Formula, Symmetry, Theory, Remark, Result, experiment
monoclinic BaMoO3, Cm, r2SCAN+U, -, total magnetic moment per atom 0.00 μB/atom, -
orthorhombic ZrPtIn2, Cmcm, DFT (r2SCAN), -, density of states at the Fermi energy including spin-orbit interaction 0.34 per eV per atom, -
Mn5Sb, Cmmm, DFT (r2SCAN), -, elastic constant C11 132 GPa; elastic constant C12 41.7 GPa; elastic constant C13 42.5 GPa; elastic constant C22 92.7 GPa; elastic constant C23 44.5 GPa; elastic constant C33 128 GPa, -
tetragonal ScAl2Si, I4/mmm, DFT (r2SCAN), -, DOS at the Fermi level 0.27 per eV per atom, -
monoclinic ordered Ba1.5Sr0.5MgSi2O7, Cm, DFT (r2SCAN), -, Pugh's ductility index (B/G) 2.04; longitudinal elastic wave velocity (vl) 6.05 km s⁻¹; S-wave velocity VS 3.29 km s⁻¹; mean sound speed 3.67 km s⁻¹; Debye temperature (ΘD) 445 K; minimal lattice thermal conductivity (k_min) 1.2 W/(m K), -
orthorhombic Mg2Zn2In, Cmmm, DFT (r2SCAN), -, Zn 3d PDOS per atom integrated over occupied states 10; EF-referenced center of mass of the occupied Zn 3d partial DOS -7.80 eV; In 5s PDOS per atom integrated over occupied states 1.6; EF-referenced center of mass of the occupied In 5s partial DOS -5.68 eV; In 5p PDOS per atom integrated over occupied states 3.2; EF-referenced center of mass of the occupied In 5p partial DOS -3.09 eV, -
orthorhombic Sc2HfPt3Ge3, Amm2, DFT (r2SCAN), -, incompressibility 164 GPa, -
tetragonal NaCeTiO4, P4/nmm, r2SCAN+U shifted to the HSE06 gap, -, refractive index extrapolated to infinite wavelength 2.00; ion-clamped dielectric constant 4.01; refractive index at 589 nm 2.13; Δn(λ → ∞) 0.056; double refraction for 589 nm light 0.256; threshold energy for direct absorption of 1 per micrometer 2.14 eV, -
Sr2CaTeO6, R-3, hybrid DFT (HSE06), -, calculated VBM–CBM gap 5.39 eV, "Sr2CaTeO6 (monoclinic double perovskite, P21/c): band gap 3.75 eV (ceramic, UV-vis diffuse reflectance)"
tetragonal YScPtAg, P4mm, DFT (r2SCAN), -, EFG tensor eigenvalue Vzz for Ag -0.82 ×10²¹ V/m²; ηQ(Ag) 0.00, -
cubic CeCd11, Pm-3m, DFT (r2SCAN), "One compound that might be among its lowest competing phases, Ce2Cd17 (from the Materials Project, space group P6_3/mmc, with 38 atoms in its primitive cell), went uncalculated, so the energy above the hull may be too low", E_hull 0.0 meV per atom, -
cubic BaZn3Sn4O12, Im-3, DFT (r2SCAN), -, average QTAIM atomic volume of Ba 19.1 Å^3; average QTAIM atomic volume of Zn 10.1 Å^3; average QTAIM atomic volume of Sn 9.8 Å^3; average QTAIM atomic volume of O 12.3 Å^3, -